| formula | symmetry | system | theory | result | expt. |
|---|---|---|---|---|---|
| CaMg2N2 | P-3m1 | temperature: 300 | DFT (r2SCAN) | lattice thermal conductivity along the c axis at 300 K (BTE, r2SCAN) 13.29 W/mK | - |
| Be5NiTe6 | P4_2/mmc | temperature: 300 | DFT (r2SCAN) | lattice thermal conductivity along the c axis at 300 K (BTE, r2SCAN) 8.09 W/mK | - |
| trimagnesium diantimonide (Mg3Sb2) | I-42d | temperature: 300 | DFT (r2SCAN) | lattice thermal conductivity along the c axis at 300 K (BTE, r2SCAN) 3.80 W/mK | Mg3Sb2 (P-3m1): thermal conductivity 1.4 W/(m K) (300 K, lattice part, undoped p-type, approximate) |
| MgZr(BO3)2 | R-3 | temperature: 300 | DFT (r2SCAN) | lattice thermal conductivity along the c axis at 300 K (BTE, r2SCAN) 7.73 W/mK | - |
| 4H-gallium mononitride | - | temperature: 300 | DFT (r2SCAN) | lattice thermal conductivity along the c axis at 300 K (BTE, r2SCAN) 162.71 W/mK; r2SCAN isotope effect P = (κ_pure − κ_nat)/κ_nat on the lattice thermal conductivity at 300 K 38.1 % | GaN (wurtzite, P63mc): thermal conductivity 225 W/(m K) (along c, low defect density, natural isotopes) |
| Pt2HfO6 | P-31m | temperature: 300 | DFT (r2SCAN) | lattice thermal conductivity along the c axis at 300 K (BTE, r2SCAN) 23.16 W/mK | - |
| 2H-moly disulfide | P6_3/mmc | temperature: 300 | r2SCAN+rVV10 | lattice thermal conductivity along the c axis at 300 K (BTE, r2SCAN) 4.31 W/mK | thermal conductivity 4 W/(m K) (along c, bulk) |
| half-Heusler TaFeSb | - | temperature: 300 | DFT (r2SCAN) | lattice thermal conductivity along the c axis at 300 K (BTE, r2SCAN) 31.01 W/mK | thermal conductivity 8.8 W/(m K) (polycrystal, 295 K, laser flash) |
| SrWSiN4 | P6_3 | temperature: 300 | DFT (r2SCAN) | lattice thermal conductivity along the c axis at 300 K (BTE, r2SCAN) 1.97 W/mK | - |
| LiHfPdIn | F-43m | temperature: 300 | DFT (r2SCAN) | lattice thermal conductivity along the c axis at 300 K (BTE, r2SCAN) 11.61 W/mK | - |
| cristobalite-type boron arsenate | - | temperature: 300, grain: 20 | DFT (r2SCAN) | lattice thermal conductivity along the c axis at 300 K (BTE, r2SCAN) 37.35 W/mK | - |
| ZnBe4Te5 | R3m | temperature: 300 | DFT (r2SCAN) | lattice thermal conductivity along the c axis at 300 K (BTE, r2SCAN) 12.48 W/mK; r2SCAN isotope effect P = (κ_pure − κ_nat)/κ_nat on the lattice thermal conductivity at 300 K 24.9 % | - |
| CdGa2SnP4 | I-4 | temperature: 300 | r2SCAN+rVV10 | lattice thermal conductivity along the c axis at 300 K (BTE, r2SCAN) 24.59 W/mK | - |
| delafossite LaCuO2 | R-3m | temperature: 300 | DFT (r2SCAN) | lattice thermal conductivity along the c axis at 300 K (BTE, r2SCAN) 20.28 W/mK | - |
| Cs3KRe2N6 | Cmc2_1 | temperature: 300 | DFT (r2SCAN) | lattice thermal conductivity along the c axis at 300 K (BTE, r2SCAN) 0.65 W/mK | - |
| Hf2Ti3GeO12 | P-1 | temperature: 300 | DFT (r2SCAN) | lattice thermal conductivity along the c axis at 300 K (BTE, r2SCAN) 2.44 W/mK | - |
| Ba4Bi2Te | I-42d | temperature: 300 | r2SCAN+rVV10 | lattice thermal conductivity along the c axis at 300 K (BTE, r2SCAN) 1.04 W/mK | - |
| LiTiPdIn | F-43m | temperature: 300 | DFT (r2SCAN) | lattice thermal conductivity along the c axis at 300 K (BTE, r2SCAN) 8.54 W/mK | - |
| TiAuIn | F-43m | temperature: 300 | DFT (r2SCAN) | lattice thermal conductivity along the c axis at 300 K (BTE, r2SCAN) 13.18 W/mK | - |
| MgZnS2 | P-4m2 | temperature: 300 | r2SCAN+rVV10 | lattice thermal conductivity along the c axis at 300 K (BTE, r2SCAN) 15.45 W/mK | - |
| Be3SeS2 | Cmc21 | temperature: 300 | DFT (r2SCAN) | lattice thermal conductivity along the c axis at 300 K (BTE, r2SCAN) 53.31 W/mK | - |
| Sn6Ge7Te10S3 | R3 | temperature: 300 | r2SCAN+rVV10 | lattice thermal conductivity along the c axis at 300 K (BTE, r2SCAN) 0.75 W/mK | - |
| K2AgGaAs2 | Ibam | temperature: 300 | r2SCAN+rVV10 | lattice thermal conductivity along the c axis at 300 K (BTE, r2SCAN) 1.05 W/mK | - |
| K2InGaSn4 | Cc | temperature: 300 | DFT (r2SCAN) | lattice thermal conductivity along the c axis at 300 K (BTE, r2SCAN) 1.13 W/mK | - |
| CaLuCuZn3As4 | P3m1 | temperature: 300 | DFT (r2SCAN) | lattice thermal conductivity along the c axis at 300 K (BTE, r2SCAN) 1.39 W/mK | - |
| Cs2ZnSnTe4 | C2/c | temperature: 300 | r2SCAN+rVV10 | lattice thermal conductivity along the c axis at 300 K (BTE, r2SCAN) 0.21 W/mK | - |
| AgZnGaS3 | Cm | - | DFT (r2SCAN) | lattice thermal conductivity along the c axis at 300 K (BTE, r2SCAN) 2.77 W/mK | - |
| BeGaBSe4 | I-4 | temperature: 300 | r2SCAN+rVV10 | lattice thermal conductivity along the c axis at 300 K (BTE, r2SCAN) 19.95 W/mK | - |
| LaBiTh2O4 | P4/mmm | temperature: 300 | DFT (r2SCAN) | lattice thermal conductivity along the c axis at 300 K (BTE, r2SCAN) 3.16 W/mK | - |
| Pb4Sn2SbAsO13 | C2 | temperature: 300 | DFT (r2SCAN) | lattice thermal conductivity along the c axis at 300 K (BTE, r2SCAN) 1.41 W/mK | - |
| Ag3Cu3Cd3Sb4S12 | R3 | temperature: 300 | DFT (r2SCAN) | lattice thermal conductivity along the c axis at 300 K (BTE, r2SCAN) 0.97 W/mK | - |
| Mg2ZnO3 | Immm | temperature: 300, grain: 20 | DFT (r2SCAN) | lattice thermal conductivity along the c axis at 300 K (BTE, r2SCAN) 15.74 W/mK | - |